Computed values

GGA-PBEsol gives scandium tantalate [Pnc2, No. 30] (ε = +1.6% along [001], all other strain components zero) a calculated bandgap energy of 3.61 eV.

HSE gives zirconium disulfide [P-3m1, No. 164] a calculated bandgap energy of 1.41 eV. As measured, it has a band gap of 1.68 eV (C6, indirect).

GGA-PBEsol predicts that Hf3Ti2NbN6 [Amm2, No. 38] has a calculated bandgap energy of 0.00 eV.

HSE06@PBE gives Sb2Se3 [Pnma] (+3% uniaxial strain along [010], other dimensions held) a calculated bandgap energy of 1.16 eV. As measured, unstrained Sb2Se3 (orthorhombic, Pnma) has a band gap of 1.2 eV.

PW91 gives a sheet of VZrS2Se2 a calculated bandgap energy of 0.00 eV.

r2SCAN+rVV10 predicts that MoNbCN [Pm] has a calculated bandgap energy of 0.00 eV.

HSE gives Cd3Sb2 [Pn-3m] (remark: doubtful: the k-points may have missed a band edge, or a crossing of bands) a calculated bandgap energy of 0.30 eV.

PBE+D3(BJ) gives Li2Au [I4/mcm] a calculated bandgap energy of 0.00 eV.

HSE06@PBE gives cubic boron arsenide [F-43m, No. 216] (+1% equibiaxial strain in (001)) a calculated bandgap energy of 1.64 eV. As measured, unstrained BAs (zincblende, F-43m) has a band gap of 1.82 eV.

HSE06@PBE predicts that Ag2TaNbO6 [R3] (+1% biaxial strain in the (0001) plane) has a calculated bandgap energy of 3.92 eV.

GGA-PBEsol gives ScAl5N6 [R3] a calculated bandgap energy of 3.77 eV.

MS2 gives SnSiMoO6 [R3] a calculated bandgap energy of 0.34 eV.

GGA-PBE predicts that zirconium silicate [P2/c, No. 13] (at 1.5 GPa) has a calculated bandgap energy of 3.46 eV. In the lab, ZrSiO4 (amorphous) at ambient pressure shows a band gap of 6.0 eV.

HSE06@PBE gives B4N3P [Cm, No. 8] (-1.5% equibiaxial strain in (001)) a calculated bandgap energy of 1.81 eV.

GFN1-xTB (tight binding) gives Si2CGe [Cm] (-2% biaxial strain in the (001) plane) a calculated bandgap energy of 0.00 eV.

PBEsol0 predicts that NaLiTa2S6 [R32, No. 155] has a calculated bandgap energy of 1.04 eV.

WC predicts that YReFe2Si2 [Cmmm, No. 65] has a calculated bandgap energy of 0.00 eV.

HSE06@PBE gives GaAlSe3 [Cm, No. 8] a calculated bandgap energy of 1.36 eV.

GGA-PBE predicts that calcite-type aluminum orthoborate has a calculated bandgap energy of 5.86 eV.

GLLB-SC predicts that BST50 [Fm-3m, No. 225] has a calculated bandgap energy of 3.93 eV. Experimentally, Ba0.5Sr0.5TiO3 (alloy, Pm-3m) has an optical gap of 3.2 eV (film, spin-coated at 8000 rpm on Si, annealed at 850 C, Tauc plot from reflectance).

GGA-PBEsol gives β-silicon nitride a calculated bandgap energy of 4.02 eV. In the lab, Si3N4 (amorphous) shows a band gap of 5.0 eV (approximate value).

GLLB-SC gives Ruddlesden-Popper strontium orthotitanate [I4/mmm, No. 139] (at 6 GPa) a calculated bandgap energy of 4.20 eV. When Sr2TiO4 (I4/mmm) at ambient pressure is measured, the band gap is 3.52 eV (powder, 295 K, diffuse reflectance).

MS2 gives HfW2Ge3Si3 [I4mm] a calculated bandgap energy of 0.00 eV.

GW (G₀W₀@PBE) gives InGa2AlP4 [Pm, No. 6] (+0.5% equibiaxial strain in (010)) a calculated bandgap energy of 1.78 eV.

WC predicts that Si3Ge2Sn [P3m1, No. 156] ((0001) biaxial strain, ε∥ = +1%, ε⊥ = 0) (remark: doubtful: the gap is so narrow that the bands may be crossed or inverted) has a calculated bandgap energy of 0.06 eV.

HSE predicts that YScSi2O7 [C2, No. 5] (uniaxial [100] strain of +1%) has a calculated bandgap energy of 6.73 eV.

HSE gives SrBiO2Br [Cmcm, No. 63] a calculated bandgap energy of 4.26 eV.

HSE gives zircon-type scandium phosphate [I41/amd, No. 141] (uniaxial [110] strain of -0.75%) a calculated bandgap energy of 6.78 eV. Experiment gives unstrained ScPO4 (I41/amd) an optical gap of 7.0 eV (single crystal, excitonic).

GGA-PBEsol predicts that Ba2TiSnO6 [Amm2, No. 38] (uniaxial [100] strain of +0.8%) has a calculated bandgap energy of 2.17 eV.

GGA-PBEsol gives NaLi2H3 [P-3m1] (+2% uniaxial strain along [11-20], other dimensions held) a calculated bandgap energy of 3.53 eV.

PW91 gives HfMo3N4 [P4/mmm, No. 123] a calculated bandgap energy of 0.00 eV.

GLLB-SC predicts that a 2D slab of germanium monosulfide has a calculated bandgap energy of 2.24 eV.